Calculated properties

Within RPBE, Na1 O3 Os1 (space group Pnma, #62) is found to have an Os spin moment of 0.83 μB. Experimentally, it has an ordered moment of 1 μB (perovskite, for Os).

LiCa3OsO6 (space group R-3c) was studied in r2SCAN+D3, where its Os spin moment equals 1.30 μB. Experiment gives it an ordered moment of 2.2 μB (for Os, neutron powder diffraction).

LaOs2 (space group P63/mmc) was studied in LAK, where its Os spin moment equals 0.79 μB.

beta-pyrochlore CsOs₂O₆ was studied in PBE+D3, where its Os spin moment equals 0.00 μB.

Within r2SCAN0, beta-pyrochlore KOs₂O₆ is found to have an Os spin moment of 1.07 μB.

RbOs₂O₆ beta-pyrochlore was studied in vdW-DF3-opt2, where its Os spin moment equals 0.00 μB.